DFT results

1. AlBN2 (P3m1), at 2 GPa: PBEsol0 calculated VBM–CBM gap 6.19 eV
2. NbWO₄ (P2/m, no. 10): r2SCAN+rVV10 V/N 11.9 Å3/atom
3. Cd₂Hg₂Se₂STe (Pm, no. 6): r2SCAN+D3(BJ) (remark: doubtful: it includes the strain energy of another functional's geometry) ΔE_mix vs. Pm Cd₂Hg₂Se₃Te and Pm Cd₂Hg₂S₃Te 2.286 meV/atom
4. δ-AuSn (P63/mmc): r2SCAN lattice parameter a 4.358 Å, lattice constant c 5.582 Å, mass density 11.42 g/cm3, mean nearest-neighbor separation 2.834 Å, shortest Au–neighbor distance in the first coordination shell 2.791 Å, maximum first-shell Au–neighbour separation r_max 2.877 Å [expt.: a = 4.31, c = 5.51 Å (NiAs type), density = 11.6 g/cm³ (NiAs type)]
5. FrK2I2Br (Cm): PET-MAD-S 1.6 (machine-learned potential) V/N 47.1 Å3/atom
6. chalcopyrite MgSiN₂ (I4̄2d, no. 122), at 10 gigapascals: PET-MAD-S 1.6+D3(BJ) (machine-learned potential) lowest Γ-point phonon frequency excluding acoustic modes (imaginary reported as negative) 308.4 cm-1, lattice thermal conductivity at 300 K, averaged over x, y and z 69.80 W/(m·K), lattice thermal conductivity perpendicular to the c axis at 300 K 72.78 W/(m·K), c-axis phonon thermal conductivity κph at T = 300 K 63.85 W/(m·K), average lattice thermal conductivity of the isotopically pure crystal at 300 K 74.48 W/(m·K) [expt.: MgSiN2 (Pna21) at ambient pressure: thermal conductivity = 23 W/(m K) (polycrystal, 300 K), thermal conductivity = 23 W/(m K) (ceramic, 300 K)]
7. SnGe₂ (P3̄m1, no. 164), ε_biax = -1% in the (0001) plane: HSE12 V/N 26.2 Å3/atom
8. Ca₄AsSe₂Cl (I4/mmm, no. 139): PBEsol single-crystal elastic constant C33 84.02 GPa, single-crystal elastic constant C44 23.94 GPa, ν_VRH 0.227, polycrystalline longitudinal elastic wave velocity vl 4.975 km s⁻¹, transverse elastic wave velocity in the polycrystal 2.958 km s⁻¹, Debye temperature from elastic constants 332.4 K